With PBE, we obtain for In<sub>2</sub>Ga<sub>2</sub>SeTe<sub>3</sub> [Fmm2, No. 42] (at 1.5 GPa) a lattice constant a of 6.640 Å, a lattice constant b of 11.66 Å, a lattice constant c of 11.77 Å, a density of 6.058 g/cm³, a mean distance to the nearest neighbour of 2.755 Å and a shortest distance from Ga to its first shell of neighbours of 2.462 Å.
With LDA, we obtain for NbMo [Cmmm] (-2% biaxial strain in the (001) plane) a lattice constant a of 3.113 Å, a lattice constant b of 4.423 Å, a lattice constant c of 4.557 Å, a density of 9.998 g/cm³, a mean distance to the nearest neighbour of 2.704 Å and a shortest distance from Nb to its first shell of neighbours of 2.704 Å.
Calculations on Ti2TaNbRu4 [P4/mmm] (+0.8% biaxial strain in the (001) plane) with PBEsol yield a lattice constant a of 3.085 Å, a lattice constant c of 12.50 Å, a density of 10.80 g/cm³, a mean distance to the nearest neighbour of 2.658 Å, a shortest distance from Ti to its first shell of neighbours of 2.621 Å and a longest distance from Ti to its first shell of neighbours of 2.667 Å.
In experiments on SrZrN2 (R-3m), a = 3.373, c = 17.676 Å (powder X-ray diffraction). With LDA, we obtain for SrZrN<sub>2</sub> [R-3m, No. 166] a lattice constant a of 3.316 Å, a lattice constant c of 17.49 Å, a density of 6.186 g/cm³, a mean distance to the nearest neighbour of 2.330 Å, a shortest distance from N to its first shell of neighbours of 2.242 Å and a longest distance from N to its first shell of neighbours of 2.242 Å.
In experiments on NaF (Fm-3m) at ambient pressure, a = 4.62 Å (298 K) and the density is 2.79 g/cm³ (293 K). With r2SCAN, we obtain for rocksalt NaF [Fm-3m, No. 225] (at 9 GPa) a lattice constant a of 4.402 Å, a density of 3.269 g/cm³, a mean distance to the nearest neighbour of 2.201 Å, a shortest distance from F to its first shell of neighbours of 2.201 Å, a longest distance from F to its first shell of neighbours of 2.201 Å and a change in volume of -11.32 %.
Calculations on HgSnSeTe [Ima2] (at 1.5 GPa) with PBE yield a lattice constant a of 7.185 Å, a lattice constant b of 7.444 Å, a lattice constant c of 8.254 Å, a density of 7.913 g/cm³, a mean distance to the nearest neighbour of 2.849 Å and a shortest distance from Se to its first shell of neighbours of 2.749 Å.
With PBEsol, we obtain for SrYbMg4Sb4 [P2/m] (remark: doubtful) a lattice constant a of 7.527 Å.
With PBE, we obtain for Pd2Ni2GeSi3 [Pm] (-1.5% uniaxial strain along [001]) a lattice constant a of 5.482 Å, a lattice constant b of 3.481 Å, a lattice constant c of 5.874 Å, a density of 7.216 g/cm³, a mean distance to the nearest neighbour of 2.353 Å and a shortest distance from Ge to its first shell of neighbours of 2.416 Å.
As measured, unstrained BaTiO3 (R3m) has a = 5.655, c = 6.955 Å (diffraction). As measured, unstrained BaTiO3 (phase not stated) has a density of 6.02 g/cm³ (with 0.45 wt% Fe2O3). With PBE, we obtain for rhombohedral BaTiO<sub>3</sub> (-1.5% biaxial strain in the (0001) plane) a lattice constant a of 5.662 Å, a lattice constant c of 7.126 Å, a density of 5.871 g/cm³, a mean distance to the nearest neighbour of 2.060 Å, a shortest distance from O to its first shell of neighbours of 1.876 Å and a longest distance from O to its first shell of neighbours of 1.876 Å.
With r2SCAN, we obtain for Sr3ZrHfTiO9 [Amm2] (at 3 GPa) a lattice constant a of 4.042 Å, a lattice constant b of 5.701 Å, a lattice constant c of 17.15 Å, a density of 6.087 g/cm³, a mean distance to the nearest neighbour of 2.125 Å and a shortest distance from Sr to its first shell of neighbours of 2.656 Å.
As measured, NbO2 (I41/a) has a density of 5.9 g/cm³ (X-ray). Calculations on NbO<sub>2</sub> [I4<sub>1</sub>/amd, No. 141] with PBEsol yield a lattice constant a of 4.001 Å, a lattice constant c of 8.713 Å, a density of 5.948 g/cm³ and a mean distance to the nearest neighbour of 2.001 Å.
With PBEsol, we obtain for Ge<sub>2</sub>HfN<sub>4</sub> [Cc, No. 9] (+1.5% biaxial strain in the (100) plane) a lattice constant a of 6.395 Å, a lattice constant b of 10.05 Å, a lattice constant c of 5.936 Å, a density of 7.546 g/cm³, a mean distance to the nearest neighbour of 1.865 Å and a shortest distance from N to its first shell of neighbours of 1.793 Å.
Experiment gives CoGe (P213) a = 4.637 Å (FeSi type (B20)). Experiment gives CoGe (Ni3Sn4 type, C2/m) a density of 8.24 g/cm³ (pycnometric). With PBEsol, we obtain for B20 CoGe a lattice constant a of 4.568 Å, a density of 9.166 g/cm³ and a mean distance to the nearest neighbour of 2.361 Å.
Calculations on MnRuO<sub>3</sub> [R3c, No. 161] (+2% biaxial strain in the (0001) plane) with PBE yield a lattice constant a of 5.108 Å, a lattice constant c of 13.92 Å, a density of 6.462 g/cm³, a mean distance to the nearest neighbour of 1.979 Å, a shortest distance from O to its first shell of neighbours of 1.961 Å and a longest distance from O to its first shell of neighbours of 2.118 Å.
Measurements on unstrained Ta2O5 (orthorhombic) find a density of 8.27 g/cm³. Calculations on Ta2O5 [Pmmn] (+1.2% biaxial strain in the (001) plane) with PBEsol yield a lattice constant a of 3.891 Å, a lattice constant b of 13.17 Å, a lattice constant c of 3.860 Å, a density of 7.417 g/cm³, a mean distance to the nearest neighbour of 1.951 Å and a shortest distance from Ta to its first shell of neighbours of 1.924 Å.
Calculations on W3MoGeSi7 [Imm2] (+1.2% biaxial strain in the (001) plane) with PBEsol yield a lattice constant a of 4.606 Å, a lattice constant b of 9.213 Å, a lattice constant c of 7.834 Å, a density of 9.159 g/cm³, a mean distance to the nearest neighbour of 2.584 Å and a shortest distance from W to its first shell of neighbours of 2.607 Å.
Calculations on Ti<sub>3</sub>Ag [Pm-3m, No. 221] with PBEsol yield a lattice constant a of 4.037 Å, a density of 6.348 g/cm³ and a mean distance to the nearest neighbour of 2.854 Å.
When K3SbS4 (Cmc21) is measured, a = 10.712, b = 11.289, c = 7.705 Å (diffraction, on the paper's own axes). Calculations on orthorhombic K<sub>3</sub>SbS<sub>4</sub> (+2% biaxial strain in the (001) plane) with PBE yield a lattice constant a of 11.12 Å, a lattice constant b of 11.78 Å, a lattice constant c of 7.761 Å, a density of 2.400 g/cm³, a mean distance to the nearest neighbour of 2.703 Å and a shortest distance from S to its first shell of neighbours of 2.369 Å.
Calculations on HfZr<sub>3</sub>WC<sub>5</sub> [R3m, No. 160] (+3% uniaxial strain along [11-20]) with PBEsol yield a lattice constant a of 3.251 Å, a lattice constant c of 39.45 Å, a density of 9.440 g/cm³, a mean distance to the nearest neighbour of 2.265 Å, a shortest distance from Hf to its first shell of neighbours of 2.276 Å and a longest distance from Hf to its first shell of neighbours of 2.332 Å.
Experiment gives Ru2P (Pnma) a = 5.902, b = 3.859, c = 6.896 Å (diffraction, on the paper's own axes). Experiment gives unstrained Ru2P (Pnma) a density of 9.855 g/cm³ (x-ray). Calculations on Ru2P [Pnma] (-0.5% biaxial strain in the (001) plane) with PBEsol yield a lattice constant a of 5.796 Å, a lattice constant b of 3.817 Å, a lattice constant c of 6.970 Å, a density of 10.04 g/cm³, a mean distance to the nearest neighbour of 2.275 Å and a shortest distance from Ru to its first shell of neighbours of 2.261 Å.
Measurements on NbFe6Ge6 (P6/mmm) find a = 5.01, c = 8.013 Å (diffraction). Calculations on NbFe<sub>6</sub>Ge<sub>6</sub> [P6/mmm, No. 191] (spins ferromagnetic) with PBE yield a lattice constant a of 5.025 Å, a lattice constant c of 8.090 Å, a density of 8.108 g/cm³ and a mean distance to the nearest neighbour of 2.523 Å.
As measured, ZnSO4 (zinkosite, Pnma) at ambient pressure has a density of 3.883 g/cm³ (298 K). With PBE, we obtain for ZnSO<sub>4</sub> [F-43m, No. 216] (at 3 GPa) a lattice constant a of 7.761 Å, a density of 2.294 g/cm³, a mean distance to the nearest neighbour of 1.537 Å, a shortest distance from O to its first shell of neighbours of 1.466 Å, a longest distance from O to its first shell of neighbours of 1.466 Å and a change in volume of -3.705 %.
Calculations on Hf<sub>2</sub>ZrTi<sub>2</sub>N<sub>5</sub> [Imm2, No. 44] (-1.6% biaxial strain in the (100) plane) with r2SCAN yield a lattice constant a of 3.171 Å, a lattice constant b of 4.369 Å, a lattice constant c of 15.43 Å, a density of 9.540 g/cm³, a mean distance to the nearest neighbour of 2.183 Å and a shortest distance from Ti to its first shell of neighbours of 2.181 Å.
Calculations on In<sub>5</sub>PAs<sub>2</sub>Sb<sub>2</sub> [Cm, No. 8] (-2.4% biaxial strain in the (010) plane) with PBEsol yield a lattice constant a of 14.23 Å, a lattice constant b of 4.485 Å, a lattice constant c of 10.50 Å, a density of 5.687 g/cm³, a mean distance to the nearest neighbour of 2.612 Å and a shortest distance from As to its first shell of neighbours of 2.597 Å.
Calculations on Mn<sub>2</sub>AlO<sub>5</sub> [Cmcm, No. 63] with PBE+U yield a lattice constant a of 3.835 Å, a lattice constant b of 9.646 Å and a lattice constant c of 9.428 Å.
Calculations on ZrWS4 [P2/m] (at 1.5 GPa) with rev-vdW-DF2 yield a lattice constant a of 5.702 Å, a lattice constant b of 3.374 Å, a lattice constant c of 5.876 Å, a density of 5.924 g/cm³, a mean distance to the nearest neighbour of 2.457 Å and a shortest distance from Zr to its first shell of neighbours of 2.533 Å.
With PBEsol, we obtain for In<sub>5</sub>P<sub>3</sub>As<sub>2</sub> [R3m, No. 160] a lattice constant a of 4.216 Å, a lattice constant c of 51.65 Å, a density of 5.118 g/cm³, a mean distance to the nearest neighbour of 2.564 Å, a shortest distance from P to its first shell of neighbours of 2.546 Å and a longest distance from P to its first shell of neighbours of 2.567 Å.
Measurements on Ge (Ia-3) find a = 6.932 Å (BC8, 298 K, metastable, recovered from high pressure, powder X-ray diffraction) and a density of 5846 kg/m³, or 5.846 g/cm³ (δ, cubic, metastable, decompressed from high pressure). Calculations on Ge [Ia-3] with PBEsol yield a lattice constant a of 6.948 Å, a density of 5.753 g/cm³ and a mean distance to the nearest neighbour of 2.456 Å.
With PBEsol, we obtain for MgZn<sub>4</sub>O<sub>5</sub> [R3m, No. 160] (at 10 GPa) a lattice constant a of 3.163 Å, a lattice constant c of 38.56 Å, a density of 5.456 g/cm³, a mean distance to the nearest neighbour of 1.931 Å, a shortest distance from Mg to its first shell of neighbours of 1.921 Å and a longest distance from Mg to its first shell of neighbours of 1.930 Å.
Calculations on InGa<sub>2</sub>As<sub>2</sub>Sb [Imm2, No. 44] (+2% biaxial strain in the (001) plane) with PBEsol yield a lattice constant a of 4.274 Å, a lattice constant b of 12.91 Å, a lattice constant c of 5.826 Å, a density of 5.431 g/cm³, a mean distance to the nearest neighbour of 2.531 Å and a shortest distance from Sb to its first shell of neighbours of 2.659 Å.
With PBE, we obtain for Ni<sub>4</sub>In<sub>3</sub>Al<sub>3</sub> [P2/m, No. 10] a lattice constant a of 5.172 Å, a lattice constant b of 4.202 Å, a lattice constant c of 7.389 Å, a density of 6.828 g/cm³, a mean distance to the nearest neighbour of 2.480 Å and a β of the conventional cell of 90.31 °.
In experiments on NbSe2Br2 (C2/m), a = 6.662, b = 11.677, c = 7.083 Å (293 K, X-ray diffraction, on the paper's own axes). Calculations on NbSe<sub>2</sub>Br<sub>2</sub> [C2/m, No. 12] with PBE+D3(BJ) yield a lattice constant a of 6.603 Å, a lattice constant b of 11.68 Å, a lattice constant c of 7.010 Å, a density of 5.427 g/cm³, a mean distance to the nearest neighbour of 2.543 Å and a β of the conventional cell of 111.6 °.